formula & space group & case & method & remark & result & experimental value \\
\hline
C14H14N4O4 & P-1, no. 2 & - & rVV10 & - & mean atomic volume 9.2 Å³ per atom & volume 9.93 Å³/atom (298 K, diffraction) \\
Cd3Be2Te5 & Imm2, no. 44 & - & PBEsol & without LO-TO splitting & highest Γ-point phonon frequency 449 cm⁻¹ & - \\
MgPd2Ag & Fm-3m & - & r2SCAN+D3(BJ) & - & formation energy -0.45 eV atom⁻¹ & - \\
V2CTe & P6_3/mmc, no. 194 & - & PBEsol+DMFT & - & largest long-lived d-shell local moment in the paramagnetic state 0.317 μ_B; largest instantaneous d-shell moment m_inst 1.856 μ_B; m*/m_band 1.358 & - \\
Y2C3N6 & C2/m, no. 12 & +2% uniaxial strain along [010], other dimensions held & r2SCAN & - & me* 0.80 mₑ & - \\
C26H12Se8 & P-1, no. 2 & - & r2SCAN+D3(BJ) & - & G_VRH 5.09 GPa; Hill-averaged Young's modulus 13.42 GPa; VRH Poisson's ratio 0.319 & - \\
V7Ni & I4/mmm & - & MACE-MPA-0 (machine-learned potential) & - & formation energy -0.04 eV atom⁻¹ & - \\
Ti3RuCoCu & I4/mmm, no. 139 & +0.75% biaxial strain in the (001) plane & PBEsol+DMFT & - & largest long-lived d-shell local moment in the paramagnetic state 0.532 μ_B; largest instantaneous d-shell moment m_inst 1.636 μ_B; m*/m_band 1.473 & - \\
CoCrS2Br2 & - & 2D slab, +2% uniaxial strain along a shortest lattice vector & PBEsol & - & largest single-site spin moment (m_max) 2.826 μ_B; ΔE vs. the undeformed cell 2.992 meV/atom; σ2D (uniaxial, tensile positive) 1.920 N/m & - \\
Pd6TeSe7 & Cm & - & r2SCAN+rVV10 & - & near-Fermi-level density of states (DOS, window half-width ≈ 0.4 eV) 0.390 states/eV per atom & - \\
CaPdO3 & P6_3/mmc, no. 194 & - & BEEF-vdW & - & mean atomic volume 13.3 Å³ per atom & - \\
InB3AsSb3 & Amm2, no. 38 & - & r2SCAN & - & median optical excitation energy 4.098 eV & - \\
FeN & I4/mmm, no. 139 & - & LDA & - & calculated band gap 0.00 eV & - \\
ordered Cs0.5Rb0.25K0.25CdP & C2/m, no. 12 & -2% biaxial strain in the (010) plane & r2SCAN & - & me* 0.09 mₑ & - \\
Sc4BP2 & I4/mmm, no. 139 & - & PBEsol & - & formation energy -0.85 eV atom⁻¹ & - \\
Ag6AsPO8 & R3, no. 146 & -4.5% biaxial strain in the (10-10) plane & LC-ωPBE & doubtful: the cells may differ in a second way, such as a distortion that only some of them made, so their differences needn't come from the stated change & calculated smallest valence-to-conduction band gap at the same k-point 7.125 eV & - \\
FeNb2S6 & Cm, no. 8 & -1.6% uniaxial strain along [010] & MS0 & doubtful & me* 0.88 mₑ & - \\
GaAsAl4N2P4 & Cm & - & LDA & - & calculated band gap 0.74 eV & - \\
triclinic NbS3 & - & - & rev-vdW-DF2 & - & mean atomic volume 19.0 Å³ per atom & - \\
ordered Hg0.75Mg0.25S0.25Te0.75 & R3m, no. 160 & - & PBEsol & without LO-TO splitting & highest Γ-point phonon frequency 264 cm⁻¹ & - \\
Ta6FeP2 & P-62m, no. 189 & - & PBEsol & - & elastic constant C33 340.1 GPa; elastic constant C44 107.4 GPa; VRH Poisson's ratio 0.311; longitudinal acoustic velocity (polycrystalline average) 5.098 km/s; transverse sound velocity vt of the polycrystalline aggregate 2.669 km/s; θD from the mean sound velocity 357.6 K & - \\
YSc2Sb3 & I4/mmm, no. 139 & - & WC & doubtful: it includes the strain energy of another functional's geometry & formation energy -1.05 eV atom⁻¹ & - \\
cubic CsPbCl3 & - & - & PBEsol & - & lattice parameter along the a axis 5.604 angstrom; mass density 4.212 g/cc; mean nearest-neighbour distance 3.034 angstrom; shortest Cs nearest-neighbour distance 3.963 angstrom; largest Cs–ligand distance in the first coordination shell 3.963 angstrom & a = 5.605 Å (perovskite, high-temperature form, above 47 C), density 4.168 g/cm³ (cubic perovskite, 323 K, X-ray density) \\
MgMn4Se2Te3 & I-4m2, no. 119 & - & MACE-MPA-0 (machine-learned potential) & - & G_VRH 13.32 GPa; Hill-averaged Young's modulus 36.05 GPa; elastic constant C11 64.18 GPa; elastic constant C12 24.20 GPa; elastic constant C13 34.25 GPa; elastic constant C33 55.65 GPa & - \\
BaMg2LaCu & P4/mmm & - & BEEF-vdW & - & formation energy 0.03 eV atom⁻¹ & - \\
skutterudite LaOs4As12 & - & -0.8% uniaxial strain along [111] & PET-OMat-S (machine-learned potential) & - & ΔE vs. the undeformed cell 0.710 meV/atom; σ (uniaxial, tension positive) -1.525 GPa & - \\
K5AgO2Te & P4/mmm, no. 123 & - & HISS & - & lowest ω_opt(Γ) (< 0 if imaginary) 67.96 cm⁻¹ & - \\
Rb2SnBr2I2 & I4/mmm, no. 139 & on the lattice of Rb2GeBr2I2 & r2SCAN & - & hole effective mass mh* harmonically averaged over directions 0.083 mₑ; G_VRH 7.37 GPa; Hill-averaged Young's modulus 20.09 GPa; elastic constant C11 65.08 GPa; elastic constant C12 11.13 GPa & - \\
Sc3CuSiS7 & P6_3, no. 173 & +2.25% shear strain between [1-100] and [11-20] & r2SCAN & - & calculated smallest valence-to-conduction band gap at the same k-point 1.895 eV & - \\
Ga3BP2Sb2 & Cm, no. 8 & - & SevenNet-l3i5 (machine-learned potential) & - & formation energy -0.08 eV atom⁻¹ & - \\
Y2Hg2In & P4/mbm & - & TPSS & - & near-Fermi-level density of states (DOS, window half-width ≈ 0.2 eV) 0.623 states/eV per atom & - \\
C4H6N6Se3 & C2/c & - & r2SCANh & - & calculated smallest valence-to-conduction band gap at the same k-point 2.047 eV & - \\